{"formula": "BaGa4O7", "sg": "C2/c", "case": "S substituting for O (site 3 of 4), 1 in 14", "xc": "DSH", "calculated widest band gap in the vicinity of the Fermi level [eV]": 5.588, "calculated energy of the lowest unoccupied state relative to the highest occupied state [eV]": 5.588}
{"formula": "Ag2Ga2Se3Te", "sg": "No. 5", "case": "Sb(Se) (site 1 of 2), 1 in 12", "xc": "DD-RSH-CAM", "calculated widest band gap in the vicinity of the Fermi level [eV]": 0.366, "calculated energy of the lowest unoccupied state relative to the highest occupied state [eV]": 0.000}
{"formula": "LiNbO2", "sg": "P63/mmc", "xc": "HSE06 hybrid DFT", "calculated widest band gap in the vicinity of the Fermi level [eV]": 2.445, "calculated energy of the lowest unoccupied state relative to the highest occupied state [eV]": 2.445}
{"formula": "TlCoB2O6", "sg": "No. 148", "case": "V(B)⁰, 30-atom cell", "xc": "HSE06 hybrid DFT", "calculated widest band gap in the vicinity of the Fermi level [eV]": 2.231, "calculated energy of the lowest unoccupied state relative to the highest occupied state [eV]": 2.231, "total spin moment ms of the cell [μ_B]": 3, "largest local magnetic moment (spin contribution) [μ_B]": 0.678}
{"formula": "ZrGe4SiN8", "sg": "No. 160", "case": "V(N)⁰ (next to 3 Ge and 1 Si), 28-atom cell", "xc": "HSE06 hybrid DFT", "remark": "doubtful", "calculated widest band gap in the vicinity of the Fermi level [eV]": 0.669, "total spin moment ms of the cell [μ_B]": 1}
{"formula": "Ag2SiTe3", "sg": "No. 9", "case": "Br(Te) (site 1 of 3), 1 in 18", "xc": "HSE06 hybrid DFT", "calculated widest band gap in the vicinity of the Fermi level [eV]": 0.938, "calculated energy of the lowest unoccupied state relative to the highest occupied state [eV]": 0.000}
{"formula": "Lu2Si2O7", "sg": "C2/m", "case": "Cd substituting for Lu, 1 in 6", "xc": "HSE06 hybrid DFT", "calculated widest band gap in the vicinity of the Fermi level [eV]": 5.583, "calculated energy of the lowest unoccupied state relative to the highest occupied state [eV]": 0.220, "total spin moment ms of the cell [μ_B]": 1, "largest local magnetic moment (spin contribution) [μ_B]": 0.265, "measured": "undoped Lu2Si2O7 (C2/m): optical gap = 7.15 eV (10 K, exciton peak in synchrotron VUV luminescence excitation)"}
{"formula": "B-ditantalum pentoxide", "sg": "No. 15", "case": "Mo(Ta), 25% Mo", "xc": "HSE06 hybrid DFT", "remark": "doubtful", "calculated widest band gap in the vicinity of the Fermi level [eV]": 1.855, "measured": "Ta2O5 (phase not stated): band gap = 4.0 eV (n-type)"}
{"formula": "AlOCl", "case": "neutral Cl vacancy in a sheet, 24-atom cell", "xc": "r2SCAN meta-GGA", "calculated widest band gap in the vicinity of the Fermi level [eV]": 1.932, "calculated energy of the lowest unoccupied state relative to the highest occupied state [eV]": 1.826}
{"formula": "alpha-molybdic anhydride", "xc": "TASK", "calculated widest band gap in the vicinity of the Fermi level [eV]": 2.655, "calculated energy of the lowest unoccupied state relative to the highest occupied state [eV]": 2.655, "measured": "band gap = 3.0 eV (orthorhombic layered)"}
{"formula": "Ti5Pt3Ni2Ge5", "sg": "No. 5", "case": "V(Ge)⁰ (site 3 of 3), 30-atom cell", "xc": "HISS", "calculated widest band gap in the vicinity of the Fermi level [eV]": 0.675, "calculated energy of the lowest unoccupied state relative to the highest occupied state [eV]": 0.675, "total spin moment ms of the cell [μ_B]": 2, "largest local magnetic moment (spin contribution) [μ_B]": 0.642}
{"formula": "Mg2SnGeN4", "sg": "Pmn21", "case": "Si substituting for Sn, 1 in 4", "xc": "r2SCANh", "calculated widest band gap in the vicinity of the Fermi level [eV]": 2.939, "calculated energy of the lowest unoccupied state relative to the highest occupied state [eV]": 2.939}